Simulation summary

AuC₂N₃ in Cmcm
functional: DFT-r2SCAN
effective mass of electrons: 0.28 m₀

ZrIrSi in Pnma
functional: MS1
formation energy from the elements: -1.1 eV atom⁻¹

Cs₂NaSbO₄ in I4̄, at a pressure of 2 GPa
functional: HSE06+BSE
ground-state direct-exciton binding energy: 1.345 eV
energy of the lowest optically active exciton: 3.898 eV
index of refraction at 589 nm (excitons included): 1.858

wurtzite InP
functional: PET-OMat-S+D3(BJ) (machine-learned potential)
elastic constant C44: 26.48 GPa
Poisson's ratio (Hill): 0.289
Vickers hardness (empirical model): 4.716 GPa
speed of sound (longitudinal, polycrystalline): 4.714 km s⁻¹
vt (polycrystal): 2.568 km s⁻¹
elastic Debye temperature θD: 289.5 K
experiment: InP (F-43m): nanoindentation hardness = 5.1 GPa, longitudinal speed of sound = 4.99 km/s, Debye temperature = 322 K (calorimetric, low-temperature specific heat); InP (zincblende, F-43m): Poisson's ratio = 0.37 (single crystal, 300 K, stress and strain within (111) plane, derived from measured elastic constants, ultrasound velocity), transverse speed of sound = 3.1 km/s (300 K)

NbWAl₆ in C2/m
functional: rev-vdW-DF2
density of states within about 0.2 eV of the Fermi energy: 0.429 states/eV per atom

AlB2-type NbB₂ in P6/mmm, +1.2% equibiaxial strain in (101̄0)
functional: SG4
density of states within about 0.2 eV of the Fermi energy: 0.352 states/eV per atom
average band velocity magnitude at EF: 8.049 10⁵ m/s
strain-induced change in total energy: 5.145 meV atom⁻¹
mean in-plane stress σ∥ (positive = tensile): 7.609 GPa

MgLa₂SiO₆ in R3̄, -1.2% equibiaxial strain in (0001)
functional: PET-OMat-S (machine-learned potential)
strain-induced change in total energy: 3.435 meV atom⁻¹
mean in-plane stress σ∥ (positive = tensile): -4.185 GPa

Na₂FeH₄ in I4/mmm
functional: optB86b-vdW
formation energy from the elements: -0.1 eV atom⁻¹

Pd₆Cu₂B in Fm3̄m, fixed Pd₆Ag₂B cell
functional: DFT-r2SCAN
density of states within about 0.2 eV of the Fermi energy: 0.462 states/eV per atom

SnO2 in P21
functional: DFT-HSE06
calculated Eg^dir: 3.690 eV
experiment: SnO2 (tetragonal, P42/mnm): band gap = 3.6 eV

normal spinel Mg₂TiO₄
functional: PET-OMat-S (machine-learned potential)
cell volume per atom: 11 A^3/atom

La₂AgPb in Fm3̄m
functional: DFT-HSE06
calculated VBM–CBM gap: 0.0 eV

Zr₂MoGe₂ in P4/mbm, fixed Ti₂MoGe₂ cell
functional: DFT-PBEsol
compression modulus: 281 GPa

CdZn₃Se₂Te₂ in Pmm2
functional: Stillinger-Weber (force field)
G_VRH: 25.06 GPa
Young's modulus (Voigt–Reuss–Hill average): 65.93 GPa
Poisson's ratio (Hill): 0.315
speed of sound (longitudinal, polycrystalline): 4.070 km s⁻¹
vt (polycrystal): 2.114 km s⁻¹
elastic Debye temperature θD: 235.6 K

C₈H₁₀ in P2₁/c, at a pressure of 3 GPa
functional: OFR2
remark: doubtful
orientationally averaged effective hole mass (harmonic average): 4.028 m₀

Hf2V2SiGe in Fmm2
functional: DFT-PBEsol
calculated VBM–CBM gap: 0.0 eV